First-principles data

CaIr2SiPb (I4mm, No. 107) was studied in vdW-DF-cx, where its volume equals 19.6 Å³ per atom.

BaB2SnO6 (R-3, No. 148) was studied in DFT (PBEsol), where its formation energy equals -2.46 eV per atom.

AuAg4 (I4/m, No. 87) (10 GPa) was studied in r2SCAN meta-GGA, where its volume equals 16.1 Å³ per atom.

CdF2 (P3m1, No. 156) was studied in r2SCAN+D3(BJ), where its density equals 6.214 g/cm³, its mean distance to the nearest neighbour equals 2.253 Å, its lattice constant a equals 3.583 Å, its lattice constant c equals 10.84 Å and its mean distance from the F site to its 3 nearest neighbours equals 2.259 Å. In experiments on CdF2 (Fm-3m), the density is 6.33 g/cm³ (298 K).

LaCuSi (I-4m2, No. 119) was studied in r2SCAN meta-GGA, where its density of states within about 0.2 eV of the Fermi level equals 0.623 states/eV per atom, its Drude plasma energy (mean over directions) equals 2.628 eV, its Drude plasma energy (in the basal plane) equals 2.664 eV, its Drude plasma energy (along c) equals 2.554 eV, its resistivity times mean free path, ρλ (mean over directions) equals 22.89 10⁻¹⁶ Ω m² and its resistivity times mean free path, ρλ (in the basal plane) equals 21.19 10⁻¹⁶ Ω m².

Within OFR2, VFeP (P63/mmc) is found to have a formation energy of -0.45 eV per atom.

Ba4B2O6BrCl (P3m1) was studied in HISS+SOC, where its energy of mixing from Ba2BO3Br and Ba2BO3Cl in the P-3m1 structure equals 1.932 meV/atom.

Within SCAN0, NaCuHgSnSe4 (I-4, No. 82) (biaxially strained by +2.4% in the (110) plane, cell otherwise fixed) is found to have a calculated band gap of 1.35 eV.

Within DFT (PBEsol), MgY3N (Pm-3m, No. 221) (at the lattice parameters of MgSc3N) is found to have a density of states within about 0.2 eV of the Fermi level of 0.780 states/eV per atom.

Within r2SCAN meta-GGA, NbZn2Ga (P4/mmm) (-0.75% uniaxial strain along [100]) is found to have a density of states within about 0.2 eV of the Fermi level of 0.196 states/eV per atom, a mean Fermi velocity of 8.025 10⁵ m/s, an energy relative to the unstrained cell of 0.598 meV/atom and a uniaxial stress, positive in tension of -1.584 GPa.

Within DFT (PBEsol), CsC2O2 (C2/m) (+1.2% uniaxial strain along [010]) (remark: without LO-TO splitting) is found to have a highest zone-center phonon frequency of 1773 cm⁻¹.

Within HSE06 hybrid DFT, KHClI (Pm, No. 6) is found to have a bulk modulus of 6 GPa.

PbGe3 (P-4m2) was studied in LAK, where its volume equals 29.2 Å³ per atom.

Within r2SCAN meta-GGA, CaZrP2O8 (C2/m) is found to have a mean electron effective mass of 1.68 electron masses.

W4Ru3 (R3m, No. 160) was studied in MACE-MPA-0 (machine-learned potential) (remark: without LO-TO splitting), where its highest zone-center phonon frequency equals 181 cm⁻¹.

PdPtSn2S8 (P-1, No. 2) (+1.2% equibiaxial strain in (100)) was studied in r2SCAN+D3(BJ), where its longest distance from S to its first shell of neighbours equals 2.572 Å and its strain normal to the (100) plane equals -1.039 %.

BaCaAg2Zn2 (P-3m1, No. 164) was studied in DFT (PBEsol), where its formation energy equals -0.25 eV per atom.

Within PET-OMat-S (machine-learned potential), half-Heusler HfRhAs (F-43m) is found to have a lowest optical phonon at the zone centre (negative if imaginary) of 169.9 cm⁻¹.

Within r2SCAN meta-GGA, LaInZnSn (Pmmm, No. 47) is found to have a density of 7.142 g/cm³, a mean distance to the nearest neighbour of 3.269 Å, a lattice constant a of 4.570 Å, a lattice constant b of 4.675 Å, a lattice constant c of 4.765 Å and a mean distance from the Zn site to its 12 nearest neighbours of 3.302 Å.

V2Al3 (P4/m, No. 83) was studied in DFT (PBEsol), where its resistivity at 300 K equals 39.3 μΩ cm.

RbCaH2F (P4/mmm) (-0.8% uniaxial strain along [100]) was studied in r2SCAN meta-GGA, where its calculated band gap equals 3.55 eV.

Within DFT (PBEsol), ScYInGa (P4mm, No. 99) (remark: without LO-TO splitting) is found to have a highest zone-center phonon frequency of 204 cm⁻¹.

Ca2AgCuAs2 (P-6m2, No. 187) was studied in MS1, where its formation energy equals -0.79 eV per atom.

Cu2SiS3 (Cmc21) (+2% uniaxial strain along [100]) was studied in B3LYP, where its calculated band gap equals 2.75 eV. As measured, unstrained Cu2SiS3 (Cc) has a band gap of 2.56 eV (powder).